At the PET-OMAD-S+D3(BJ) (machine-learned potential) level, Hg2ZnTe3 [Imm2] (+0.75% biaxial strain in the (010) plane) shows a V/N of 31.3 Å³/atom.
At the PBE level, Cd2SeTe [No. 160] (+1% (0001) biaxial strain) shows a V/N of 33.3 Å³/atom.
According to PBE+D4, BAlAsBi [P3m1] has a V/N of 21.9 Å³/atom.
At the non-SCC DFTB (tight binding) level, SiO2 [No. 227] (-2.4% [111] uniaxial strain) shows a V/N of 16.0 Å³/atom. In the lab, unstrained SiO2 (Fd-3m) shows a volume of 15.04 Å³/atom (diffraction).
According to PBE+D3(BJ), W4S7Te [No. 8] (+0.8% [100] uniaxial strain) has a V/N of 18.5 Å³/atom.
According to MACE-MPA-0 (machine-learned potential), CuGaSe2 [No. 194] has a V/N of 23.4 Å³/atom. As measured, CuGaSe2 (I-42d) has a volume of 21.76 Å³/atom (293 K, diffraction).
At the PBE+D3(BJ) level, sylvite (KCl) (-2.4% (001) biaxial strain) shows a V/N of 29.7 Å³/atom. Experiment gives unstrained KCl (Fm-3m) a volume of 31.08 Å³/atom (298 K, diffraction).
At the PBEsol+D3(BJ) level, MgSiN2 [No. 160] shows a V/N of 10.7 Å³/atom.
According to PBEsol, LiNbO3-type LiTaO3 has a V/N of 10.5 Å³/atom. In experiments on it, the volume is 10.57 Å³/atom (293 K, diffraction).
At the PET-MAD-S 1.6 (machine-learned potential) level, InAl2GaAs3Sb [No. 1] (54% unlike-species pairs, P1 ordering) shows a V/N of 25.7 Å³/atom.
At the rev-vdW-DF2 level, Mg2CdGeO4 [No. 99] shows a V/N of 12.9 Å³/atom.
At the PET-OMat-S (machine-learned potential) level, BaSrHf2O6 [P4/mmm] (-1.5% biaxial strain in the (001) plane) shows a V/N of 14.2 Å³/atom.
According to PBE, Ge2ZrSiO6 [No. 38] has a V/N of 13.2 Å³/atom.
At the r2SCAN+rVV10 level, face-centered cubic Au shows a V/N of 17.4 Å³/atom. As measured, Au (Fm-3m) has a volume of 16.96 Å³/atom (diffraction).
According to PBEsol, delafossite CuInO2 [R-3m] (-1% biaxial strain in the (10-10) plane) has a V/N of 13.6 Å³/atom. Experimentally, unstrained CuInO2 (R-3m) has a volume of 13.60 Å³/atom (diffraction).
According to revPBE+D3(BJ), InGa4N5 [No. 119] has a V/N of 12.3 Å³/atom.
According to PET-MAD-S 1.6 (machine-learned potential), Ba2H3NO6 [No. 189] (-1% [0001] uniaxial strain) has a V/N of 13.1 Å³/atom. In the lab, unstrained Ba2H3NO6 (P-62m) shows a volume of 13.09 Å³/atom (150 K, diffraction).
According to rev-vdW-DF2, Sn2Si3C4Ge [No. 156] has a V/N of 14.6 Å³/atom.
According to PBE, Co4GeSi3 [No. 146] (+1% [1-100] uniaxial strain) has a V/N of 11.4 Å³/atom.
According to PET-OMat-S (machine-learned potential), AgMnO2 [No. 194] (remark: not the ground state) has a V/N of 13.0 Å³/atom.
According to MACE-MPA-0 (machine-learned potential), In2Ga2AlN5 [No. 44] (-1% (001) biaxial strain) has a V/N of 12.8 Å³/atom.
At the PET-OMat-S (machine-learned potential) level, HfZr3O8 [Amm2] (+0.5% biaxial strain in the (010) plane) shows a V/N of 11.5 Å³/atom.
According to MACE-MPA-0 (machine-learned potential), ZrO2 [No. 137] (+1.2% [110] uniaxial strain) has a V/N of 11.8 Å³/atom. In experiments on unstrained ZrO2 (P42/nmc), the volume is 11.16 Å³/atom (diffraction).
According to r2SCAN+D3(BJ), W2Re2SSe7 [Pm] (+1.2% uniaxial strain along [100]) has a V/N of 20.2 Å³/atom.
According to PET-OMat-S (machine-learned potential), GeSi2 [No. 8] (-0.75% [001] uniaxial strain) has a V/N of 21.3 Å³/atom.
According to PET-MAD-S 1.6 (machine-learned potential), Na2AlBC2 [No. 187] (6 GPa) has a V/N of 11.6 Å³/atom.
According to PBEsol, AgSbSSe [P21/m] has a V/N of 21.5 Å³/atom.
According to PBEsol, Li2Ga [No. 63] has a V/N of 15.3 Å³/atom. When it is measured, the volume is 15.83 Å³/atom (diffraction).
At the PET-MAD-S 1.6 (machine-learned potential) level, CoNiAs2 [No. 164] (-0.8% [11-20] uniaxial strain) shows a V/N of 13.7 Å³/atom.
According to MACE-MPA-0 (machine-learned potential), MgSiSb2 [Pna21] has a V/N of 31.1 Å³/atom.
According to EAM (force field), Co [No. 225] has a V/N of 11.3 Å³/atom. In experiments on it, the volume is 11.13 Å³/atom (291 K, diffraction).
At the PBEsol level, Na2AgI3 [No. 164] (+0.8% (0001) biaxial strain) shows a V/N of 30.8 Å³/atom.